First-principles data

Rh2CaP2 in I4/mmm, no. 139
functional: PBEsol
electronic density of states near the Fermi level (within about 0.4 eV): 0.515 states/eV per atom

CrRbCl3 in C2/c, no. 15, neutral chlorine vacancy (V_Cl) (site 3 of 3), supercell size: 40 atoms, reference: pure elements
functional: r2SCAN+rVV10
remark: not the ground state; doubtful: it includes the strain energy of another functional's geometry
formation energy: 3.7 eV

Li2H6S3O in Cm
functional: PBEsol+D3
remark: doubtful: it includes the strain energy of another functional's geometry
formation energy: -0.7 eV atom⁻¹

TaNb3Co6Cu2 in Cm, neutral O interstitial, 36-atom cell
functional: vdW-DF2
electronic density of states near the Fermi level (within about 0.4 eV): 1.167 states/eV per atom

Ag8AuPt2 in C2/m, no. 12, (001)-oriented surface, slab thickness = 18.3 Å
functional: optB88-vdW
remark: doubtful: it includes the strain energy of another functional's geometry
surface energy γ: 1.5 J/m^2

ordered In0.5Ga0.125Al0.375N in Pm, no. 6, neutral indium vacancy (V_In) (site 3 of 4), supercell size: 32 atoms, reference: pure elements
functional: PET-OMat-S (machine-learned potential)
formation energy: 5.6 eV

AlNiPdHf in P-6m2, no. 187, (11-20)-oriented surface, slab thickness = 4.1 Å
functional: r2SCAN
electronic density of states near the Fermi level (within about 0.2 eV): 0.724 states/eV per atom

NiNbBaAs2 in I-4m2, no. 119, phosphorus-on-arsenic substitution (P_As), 1-in-10 replacement
functional: HSE06
electronic density of states near the Fermi level (within about 0.4 eV): 0.500 states/eV per atom

NpNa4O5 in I4/m, no. 87, neutral oxygen vacancy (V_O) (5-fold site), supercell size: 30 atoms, reference: pure elements
functional: MACE-MPA-0 (machine-learned potential)
formation energy: 4.8 eV

RhCu3Al6 in P3m1
functional: PET-MAD-S 1.6 (machine-learned potential)
elastic stiffness c44: 70.91 GPa
Poisson's ratio (Voigt–Reuss–Hill average): 0.234
polycrystalline longitudinal sound velocity: 6.545 km s⁻¹
transverse sound velocity vt of the polycrystalline aggregate: 3.856 km s⁻¹
θD^el: 518.6 K

HgAs2 in P-3m1, (11-20) surface, 5.5 Å film
functional: vdW-DF3-opt2
work function: 4.5 eV

IrKCs2F6 in Fm-3m, no. 225, lead-on-iridium substitution (Pb_Ir), 1-in-4 replacement
functional: rMS-RPBEl
calculated maximum gap around the Fermi energy: 2.614 eV
calculated E_LUMO − E_HOMO: 0.000 eV

Co2YP2 in P4/nmm, no. 129
functional: HSE06
remark: doubtful: the cells may be in different spin or electronic states, so their differences needn't come from the stated change
electronic density of states near the Fermi level (within about 0.4 eV): 0.325 states/eV per atom
spin polarization near EF: -10.07 %
maximum local spin moment: 1.109 μB

Ag5Rh4 in I4/mmm, no. 139
functional: PET-OMAD-S (machine-learned potential)
B0: 158 GPa

Cu6PdPt5 in P2/m, no. 10, (001)-oriented surface, slab thickness = 6.5 Å
functional: LDA
electronic density of states near the Fermi level (within about 0.2 eV): 1.012 states/eV per atom

ordered In0.25Ga0.5Al0.25P in P3m1, no. 156
functional: HSE06
calculated Eg: 1.9 eV

SnAg2AsSe4 in P1, no. 1, neutral selenium vacancy (V_Se) (next to 3 Ag, 2 As and 1 Sn), supercell size: 32 atoms
functional: HSE06
electronic density of states near the Fermi level (within about 0.4 eV): 0.228 states/eV per atom

BiTi2Hf2Sb in I4mm, no. 107
functional: SevenNet-0 (machine-learned potential)
G_Hill: 19.16 GPa
polycrystalline Young's modulus (Hill): 54.42 GPa
elastic stiffness c11: 109.5 GPa
elastic stiffness c12: 104.0 GPa
elastic stiffness c13: 113.6 GPa
elastic stiffness c33: 200.4 GPa

RbSb in P212121, (001) surface, 12.7 Å film
functional: sX-LDA
E_vac − E_VBM: 2.5 eV

B2 YAl, (110)-oriented surface, slab thickness = 7.6 Å
functional: r2SCAN
work function: 3.7 eV

WGe2 in I4/mmm, Ni substituting for Ge, 10% Ni
functional: HSE06
electronic density of states near the Fermi level (within about 0.4 eV): 0.292 states/eV per atom

ordered ZnSn0.5Si0.5N2 in Pmn21, no. 31
functional: PBEsol
formation energy: -0.5 eV atom⁻¹

Al9Ga6As2P10Sb3 in C2, no. 5, intermediate pair configuration
functional: PBEsol
remark: doubtful: the reference from which the result counts may be unsound
pair binding energy (negative = bound): 0.035 eV

V2MnBr6 in C2/m
functional: LDA
remark: not the ground state
magnetic moment: 1.2 μB per atom

IrNaS2 in P-3m1, no. 164, neutral lithium in an interstitial position (Li_i), supercell size: 36 atoms, reference: pure elements
functional: vdW-DF
remark: doubtful: it includes the strain energy of another functional's geometry
formation energy: 1.0 eV

lithium niobate-type zinc metagermanate, cobalt-on-zinc substitution (Co_Zn), 1-in-8 replacement
functional: r2SCAN
total spin moment ms of the cell: 3 μB
maximum local spin moment: 2.589 μB

Ti4Nb4Mo4Co3Cu in P-43m
functional: PBEsol
ρ: 8.405 g cm⁻³
nearest-neighbor distance averaged over all atoms: 2.658 Å
a: 6.167 Å
average distance from Co to its 8 nearest neighbors: 2.664 Å
average distance from Cu to its 8 nearest neighbors: 2.690 Å

Pt2Te in P63/mmc
functional: r2SCAN
atomic volume: 20 A^3/atom

wolframite-type MgMoO4 in P2/c, Zr substituting for Mo, 25% Zr
functional: HSE06
calculated maximum gap around the Fermi energy: 1.980 eV
calculated E_LUMO − E_HOMO: 1.980 eV
total spin moment ms of the cell: 2 μB
maximum local spin moment: 0.813 μB
observed: MgMoO4 (C2/m): optical gap = 4.97 eV (the energy at which the edge's Urbach tails converge, from 100 to 500 K, by optical absorption, on a single crystal)

Ni5Ru2Ge2Si2 in P3m1, no. 156, platinum-on-nickel substitution (Pt_Ni) (next to 1 Ge, 3 Ni, 6 Ru and 4 Si), 1-in-15 replacement
functional: MS-PBEl
electronic density of states near the Fermi level (within about 0.4 eV): 0.578 states/eV per atom

Mn3LaGe2 in P63/mmc, no. 194
functional: PBEsol+DMFT
calculated Eg: 0.0 eV

Ti2RhNiSb2 in R3m, (11-20) surface, 6.3 Å film
functional: PBEsol
work function: 4.3 eV